Computed values

Task: estimate the SevenNet-0 (machine-learned potential) result for Ru substituting for Ni in L12 NiPt3 (space group Pm-3m) (1 in 8).
Answer: ΔE_sub 0.64 eV

Task: estimate the PBE result for alpha-GeTe.
Answer: cell length a 4.220 Å and c-axis length 10.87 Å
Experimentally, it has a = 4.173, c = 10.691 Å (300 K, diffraction).

Q: What does PBE give for the tetragonal BNbO4 (110) surface (space group I41/amd, no. 141) (6.7 Å thick)?
A: The ionisation energy is 7.84 eV.

Task: estimate the HSE06 result for an atomically thin sheet of orthorhombic ScHO2 (space group Cmc21, no. 36) (2-layer stack).
Answer: ionisation energy 6.33 eV